First-principles data

crystal & symmetry & system & theory & remark & magnetic moment [μB per atom] & observed \\
\hline
KVS2 & R3m & - & vdW-DF2 & - & 0.50 & - \\
CsYCoF6 & P2_1/m, No. 11 & - & DFT-r2SCAN & - & 0.33 & - \\
L12 Fe3Ni & - & - & DFT-r2SCAN & - & 2.29 & - \\
PdCo3 & Pm-3m & on the lattice of PdCu3 & DFT-PBEsol & - & 1.40 & - \\
CrVO4 & Cmmm & started as P2/m & DFT-HSE06 & - & 0.50 & - \\
Fe & Im-3m, No. 229 & -0.8% biaxial strain in the (001) plane & DFT-PBEsol & - & 2.04 & unstrained Fe (bcc, Im-3m): saturation moment per atom = 2.2 μB \\
NiCO3 & R-3c, No. 167 & - & TASK & - & 0.00 & - \\
CsYMn2O6 & P-6m2, No. 187 & on the lattice of RbYMn2O6 & DFT-PBE & - & 0.58 & - \\
AuCo4In3 & P-6m2, No. 187 & - & DFT (LDA) & - & 0.83 & - \\
Pt3Fe2Ni5 & P4/mmm, No. 123 & on the lattice of Mn3Fe2Ni5 & DFT-PBEsol & - & 0.81 & - \\
MnPtAgGa & F-43m & - & DFT-PBEsol & - & 0.98 & - \\
LaEuO3 & P3m1, No. 156 & - & DFT-PBE & - & 1.20 & - \\
La2TiFeO6 & P4/mmm, No. 123 & - & optB88-vdW & - & 0.30 & - \\
HFeSe2 & Pnnm & +2% biaxial strain in the (001) plane, other dimensions held & DFT-PBE & - & 0.27 & - \\
NiIBr & - & isolated sheet, +4% biaxial strain in its plane & HSEsol & - & 0.67 & - \\
Li2InFeO4 & I-4m2, No. 119 & +3.6% shear strain between [100] and [001] & DFT-PBE & - & 0.51 & - \\
BiMn2VO7 & Cm, No. 8 & - & DFT-PBE & - & 0.73 & - \\
MnBi2Te4 & - & sheet, +0.8% biaxial strain in its plane & PBE+U & - & 0.71 & - \\
MnFeCr4S8 & F-43m, No. 216 & -1% uniaxial strain along [110] & DFT-PBEsol & not the ground state & 1.44 & - \\
NbTiO4 & I-4m2, No. 119 & - & DFT-PBE & - & 0.10 & - \\
Fe2V2O7 & Fdd2, No. 43 & - & DFT-r2SCAN & - & 0.73 & - \\
Cr2HfZrN4 & Cmmm, No. 65 & -3% biaxial strain in the (001) plane & WC & - & 0.69 & - \\
V3Mn3Sn2 & Pm, No. 6 & +2% uniaxial strain along [010] & DFT-PBE & doubtful & 0.59 & - \\
Co2Pt2SiGe & P-6m2, No. 187 & - & DFT-PBEsol & - & 0.23 & - \\